Calculated properties

Calculations on the (001) surface of RuO2 (P42/mnm) (4.7 Å film) with GGA-PBE yield a mean distance to the closest neighbouring atom of 1.880 Å, a film thickness (nucleus to nucleus) of 2.984 Å and a shortest interatomic distance of 1.856 Å. Experimentally, ZnS (phase not stated) has an electron affinity of 3.9 eV (300 K). Calculations on the (10-10) surface of 6H-ZnS (film thickness 4.4 Å) with DFT-LDA yield an electron affinity (EA) of 4.30 eV. With GGA-PBEsol, we obtain for a neutral Co_{Si} center in B20 CoSi (Si-rich case, periodic cell with 32 atoms) an E_form of 3.67 eV. Calculations on an Ag_{Pb} center (site 3 of 3) in SnPb5Se6 (P2/m) (1-in-10 replacement) with GGA-PBE yield a ΔE_sub of 1.40 eV. In experiments on bulk SiO2 (P42/mnm), the optical gap is 8.75 eV (single crystal, 290 K, optical absorption threshold). Calculations on the (100) surface of stishovite (SiO2) (P42/mnm) (18.9 Å film) with LAK yield a calculated energy band gap of 5.48 eV. Calculations on ordered Sn0.25Si0.125Ge0.625 (P3m1) with GFN1-xTB (tight binding) yield a V/N of 25.9 Å³/atom. With GGA-PBE, we obtain for the (11-20) surface of Ga4P2AsSb (R3m) (film thickness 6.1 Å) a VBM depth below vacuum of 5.05 eV. With GGA-PBE, we obtain for the (11-20) surface of ordered Mg0.25Zn0.75O (P3m1) (film thickness 4.9 Å) a VBM depth below vacuum of 5.84 eV. With SevenNet-l3i5 (machine-learned potential), we obtain for a Bi_{Ge} center in A15 Nb3Ge (1-in-8 replacement) a ΔE_sub of 1.56 eV. With PBEsol+D3(BJ), we obtain for a neutral V_{As} center (site 1 of 2) in ordered GaP0.6As0.4 (Cm) (vs. pure elements, 30 atoms/cell) (remark: doubtful: it includes the strain energy of another functional's geometry) an E_form of 2.97 eV. With HSE06@PBE, we obtain for the (100) surface of GaPSe4 (I-4) (9.0 Å film) an electron affinity (EA) of 4.34 eV. In experiments on bulk KSbS2 (C2/c), the band gap is 1.67 eV (polycrystal, 300 K, database entry flagged as not calculated). With GGA-PBEsol, we obtain for the (0 0 1) surface of KSbS2 (C2/c) (film thickness 14.6 Å) a calculated lowest direct bandgap of 1.185 eV. With GGA-PBE, we obtain for the (0 0 1) surface of Ge (H-capped slab of thickness 10.0 Å) a VBM depth below vacuum of 4.70 eV. Calculations on a neutral Nb_{Sn} center in A15 SnNb3 (supercell size: 32 atoms) with GGA-PBEsol yield an average outward movement of the atoms coordinating the defect site of -0.024 Å and a largest atomic shift in the host crystal of 0.028 Å. Calculations on a neutral H interstitial in HfZr2N3 (I4/mmm) (30-atom cell, from the pure elements) with MACE-MPA-0 (machine-learned potential) yield an E_form of 0.81 eV. With HSE03, we obtain for a neutral In_{Al} center in AlInScN3 (P3m1) (supercell size: 24 atoms) a calculated largest Eg near the Fermi energy of 2.673 eV and a calculated energy gap between occupied and unoccupied states of 2.673 eV.